DFT results

HSE06 hybrid DFT run on Sc2TiN (space group Immm) finished: lowest optical phonon at the zone centre (negative if imaginary) = 217.3 cm⁻¹
AM05 run on lithium aluminum selenide (LiAlSe2) (space group P-3m1) finished: calculated smallest direct gap = 2.521 eV [experiment: LiAlSe2 (Pna21): band gap 3.6 eV (powder, optical band gap)]
r2SCAN meta-GGA run on SnPbGe3Si3 (space group Pm), biaxially strained by +2% in the (001) plane, cell otherwise fixed finished: mean distance to the nearest neighbour = 2.498 Å, shortest distance from Pb to its first shell of neighbours = 2.701 Å, longest distance from Pb to its first shell of neighbours = 2.855 Å
PET-OMat-S (machine-learned potential) run on D019 Fe3Ga (space group P63/mmc), +0.8% uniaxial strain along [0001] (remark: without LO-TO splitting) finished: highest zone-center phonon frequency = 282 cm⁻¹
DFT (PBEsol) run on Y2Zn4AlGa3 intermetallic (space group C222) finished: formation energy = -0.45 eV per atom
r²SCAN+SOC run on TiPt2Ga intermetallic (space group P63/mmc) finished: formation energy = -0.88 eV per atom
PET-OMat-S (machine-learned potential) run on Mg3Y6Cu2Ni (space group Cmmm), +1% biaxial strain in the (010) plane finished: volume = 24.1 Å³ per atom
PET-OMAD-S (machine-learned potential) run on GeSi4C4Sn (space group I-4) finished: volume = 13.1 Å³ per atom
HSE06+BSE run on cesium potassium lead fluoride CsKPbF6 (space group P3m1), biaxially strained by -3% in the (0001) plane, cell otherwise fixed finished: binding energy of the lowest direct exciton = 2.617 eV, energy of the lowest bright exciton = 3.547 eV, refractive index at 589 nm with excitons = 1.671
DFT-LDA run on Ti2V3S4Se6 (space group P3m1), on the lattice of Ti2Sn3S4Se6 finished: density of states within about 0.4 eV of the Fermi level = 0.841 states/eV per atom, spin polarisation near the Fermi level = 56.99 %, largest spin moment on one atom = 1.260 μB
r2SCAN meta-GGA run on La3Bi6SbAs2 (space group C2/m) (remark: without LO-TO splitting) finished: highest zone-center phonon frequency = 132 cm⁻¹
DFT (PBEsol) run on W2Ti (space group Cmmm), on the lattice of W2Mo finished: density of states within about 0.2 eV of the Fermi level = 1.079 states/eV per atom, Drude plasma energy (mean over directions) = 6.716 eV, resistivity times mean free path, ρλ (mean over directions) = 5.966 10⁻¹⁶ Ω m²
rev-vdW-DF2 run on Pt2Se3S (space group P2/m) finished: formation energy = -0.39 eV per atom
DFT-LDA run on Pb2SnGeP4 (space group I-4), in the Cd2SnGeP4 lattice finished: density of states within about 0.2 eV of the Fermi level = 0.420 states/eV per atom
DFT-LDA run on NbTaW2Mo4 intermetallic (space group P4/mmm) (remark: doubtful: it includes the strain energy of another functional's geometry) finished: formation energy = -0.11 eV per atom
MACE-MPA-0 (machine-learned potential) run on In5P2As3 (space group I-4m2) finished: formation energy = -0.24 eV per atom